First-principles data

Calculations on lead hafnium selenide (Pb$_2$HfSe$_4$) (Pbam) with HSE06+D3 yield a theoretical E$_g$ (direct) of 1.46 eV, a crystallographic density D$_x$ of 8.12 g/cm^3 and an energy above the convex hull of competing phases of 49 meV per atom. With r2SCAN+rVV10, we obtain for Bi2Se3 (P63cm) a cell volume per atom of 31 Å^3/atom. When Bi2Se3 (R-3m) is measured, the volume is 28.38 Å³/atom (diffraction). Calculations on scandium rhenium oxide (ScRe$_2$O$_6$) (P2$_1$/c) with a test of r2SCAN's magnetic order (no splitting calculated) yield an average altermagnetic spin splitting (HSE06) of 0.000 eV. Calculations on W$_7$Os$_3$B$_2$C$_6$ (P3m1) with r²SCAN yield a magnetic moment of 0.0 μ_B/atom. Calculations on lithium ruthenium zinc phosphide (LiRu$_4$ZnP$_4$) (Cmmm) with r²SCAN yield a cell volume per atom of 15 Å^3/atom. With GGA-PBE, we obtain for Fe4Co3Ge (R-3m) a cell volume per atom of 12 Å^3/atom. With r²SCAN, we obtain for barium bismuth hydride (Ba$_2$BiH) (R$\bar{3}$m) an enthalpy of formation of -0.8 eV/atom. Calculations on silver palladium oxide (Ag$_3$Pd$_5$O$_{12}$) (Immm) with r²SCAN yield a ratio of O(p) PDOS to total DOS at E$_F$ of 51 %.